Computed values

- ZrTiO4 in Cmmm, +1.5% uniaxial strain along [001]: LDA calculated E_gap 2.1 eV [lab value: unstrained ZrTiO4 (alloy, Pbcn): band gap 3.65 eV (diffuse reflectance at room temperature)]
- LaAlO₃ in P3m1, trigonal: HSE06 calculated E_gap 4.1 eV [lab value: LaAlO3 (perovskite, R-3c): band gap 5.6 eV]
- Al₄GaP₇N₁₂ in P3m1, trigonal: vdW-DF-cx calculated E_gap 0.0 eV
- In₂GaP₃ in Imm2, orthorhombic, under uniaxial strain of +1.5% in the [100] direction, other dimensions fixed: GW (G₀W₀@PBEsol) calculated E_gap 1.6 eV
- ZrZnSi in P-62m: AM05 calculated E_gap 0.0 eV
- VMoGeSi₃ in Amm2, orthorhombic, at 4.5 gigapascals: r2SCAN calculated E_gap 0.0 eV
- TiCrMo2N4 in P3m1, at 2.5 GPa: WC calculated E_gap 0.0 eV
- CoAuSb₄ in C2/m, monoclinic, fixed CoAuBi₄ cell: LDA calculated E_gap 0.0 eV
- ordered Sc₀.₅Al₀.₅N in P3m1, trigonal: GW (G₀W₀@PBE) calculated E_gap 4.4 eV
- AuSbS₂ in R3m, rhombohedral: rVV10 calculated E_gap 0.0 eV
- wurtzite SiGe in P63mc: LDA calculated E_gap 0.4 eV [lab value: Si0.5Ge0.5 (alloy, amorphous): optical gap 1.43 eV (film, hydrogenated a-Si,Ge:H, about 50 at.% Ge, magnetron sputtered, Tauc plot)]
- Fe₃Li₃Se₄ in Cm, monoclinic, -1.5% (001) biaxial strain: PBEsol calculated E_gap 0.0 eV
- BiInH6 in P4/mmm, P4/mmm order with 67% unlike pairs: PBEsol calculated E_gap 0.0 eV
- AlI3, sheet, +2% biaxial strain in its plane: HSE06 calculated E_gap 3.5 eV
- AlB₃N₄ in Pmm2, orthorhombic, at 2 gigapascals: PBE0@PBE calculated E_gap 5.3 eV
- CdPbS2 in P3m1, on the lattice of CdHgS2: PBE+D3(BJ) calculated E_gap 0.4 eV